Simulation summary

Task: estimate the r²SCAN result for Ta2MoSe2Te4 (P3m1, no. 156).
Answer: density of states within about 0.2 eV of the Fermi level 0.668 states/eV per atom

Task: estimate the OFR2 result for CoNiP (P4/nmm, no. 129) (-1.5% biaxial strain in the (100) plane).
Answer: energy relative to the unstrained cell 6.100 meV/atom and mean in-plane stress, positive in tension -6.114 GPa

Q: What does GGA-PBEsol give for Ti4MgSiC2 (P-6m2, no. 187)?
A: The density of states within about 0.2 eV of the Fermi level is 0.554 states/eV per atom, the shear modulus (Hill average) is 68.96 GPa, the Young's modulus (Hill average) is 175.5 GPa, the elastic constant C11 is 269.7 GPa, the elastic constant C12 is 76.11 GPa and the elastic constant C13 is 57.68 GPa.

Q: What does GGA-PBEsol give for chromium monophosphide (CrP) (Cmcm, no. 63)?
A: The density is 6.004 g/cm³, the mean distance to the nearest neighbour is 2.232 Å, the lattice constant a is 2.969 Å, the lattice constant b is 7.954 Å, the lattice constant c is 3.887 Å and the mean distance from the P site to its 2 nearest neighbours is 2.262 Å.
In the lab, CrP (Pnma) shows a density of 5.49 g/cm³ (theoretical density).

Q: What does MS-B86bl give for TiFe2Si3 (Cmmm, no. 65)?
A: The volume is 13.9 Å³ per atom.

Q: What does mBEEF give for Ni2PtAl3 (P3m1)?
A: The formation energy is -0.43 eV per atom.

Q: What does HSE give for PZO (PbZrO3) (P2_1/m, no. 11) (-1.2% uniaxial strain along [010])?
A: The longest distance from Pb to its first shell of neighbours is 2.324 Å and the mean transverse strain is 0.256 %.

Task: estimate the optB88-vdW result for MgIr2Ga2 (P4/mbm, no. 127).
Answer: formation energy -0.47 eV per atom

Q: What does vdW-DF-cx give for Y2Pd5PtSi (Cm, no. 8)?
A: The density of states within about 0.2 eV of the Fermi level is 0.326 states/eV per atom.

Task: estimate the r²SCAN result for CsRbNiH4 (I-4m2) (remark: doubtful).
Answer: hole mass (harmonic mean over directions) 8.852 m_e

Task: estimate the HSE result for Ta2Co9Ni (P4/mmm, no. 123).
Answer: volume 12.1 Å³ per atom

Task: estimate the HSE06+D3 result for sulphuryl chloride (SO2Cl2) (Fdd2, no. 43) (remark: doubtful).
Answer: electron effective mass 1.78 electron masses

Task: estimate the r²SCAN result for wurtzite cadmium telluride (+3% shear strain between [0001] and [11-20]).
Answer: computed band gap 1.17 eV
In experiments on CdTe (P63mc), the band gap is 1.47 eV (film, UV-Vis absorption).

Q: What does HSEsol give for Mg3Cd2ZnS6 (P-4m2)?
A: The electron effective mass is 0.22 electron masses.

Task: estimate the HSEsol result for fcc argon.
Answer: computed smallest direct gap 10.17 eV
As measured, it has a band gap of 14.16 eV (limit of the j=3/2 exciton series).

Q: What does DD-RSH-CAM give for ZnMnF6 (P312, no. 149)?
A: The magnetic moment is 0.38 μB per atom.
Experiment gives ZnMnF6 (phase not stated) a saturation moment per atom of 0.359 μB (4.2 K).

Task: estimate the HSE06+D3(BJ) result for Mg2ScAs2 (P-3m1, no. 164) (-2% biaxial strain in the (10-10) plane).
Answer: density of states within about 0.2 eV of the Fermi level 0.349 states/eV per atom, energy relative to the unstrained cell 5.533 meV/atom and mean in-plane stress, positive in tension -2.379 GPa

Task: estimate the HISS result for SrMnZnAs (P4/nmm, no. 129) (on the lattice of SrMnZnP).
Answer: computed band gap 0.00 eV

Q: What does r²SCAN give for ZrPd3Si5 (Imm2)?
A: The volume is 17.0 Å³ per atom.

Q: What does rVV10 give for C10H4N2S2 (P-1, no. 2) (+1% biaxial strain in the (010) plane)?
A: The hole mass (harmonic mean over directions) is 1.764 m_e, the energy relative to the unstrained cell is 0.152 meV/atom and the mean in-plane stress, positive in tension is 0.196 GPa.

Task: estimate the AM05 result for manganese tetraboride (MnB4) (Pnnm, no. 58).
Answer: computed band gap 0.00 eV

Q: What does GGA-PBEsol give for Ni2Cu3Pt3Al2 (Pm, no. 6)?
A: The density of states within about 0.2 eV of the Fermi level is 0.752 states/eV per atom, the spin polarisation near the Fermi level is -29.71 % and the largest spin moment on one atom is 0.363 μB.

Task: estimate the PBEsol+DMFT result for Co2NiPt3 (P3m1).
Answer: largest lasting moment of a d shell in the paramagnet 1.526 μB, largest instantaneous moment of a d shell 1.886 μB and mass enhancement of the quasiparticles 3.088

Q: What does r²SCAN give for Sc3Sn (Pm-3m, no. 221)?
A: The elastic constant C44 is 41.16 GPa, the Poisson's ratio (Hill average) is 0.309, the longitudinal speed of sound in a polycrystal is 4.831 km/s, the transverse speed of sound in a polycrystal is 2.542 km/s and the elastic Debye temperature is 297.6 K.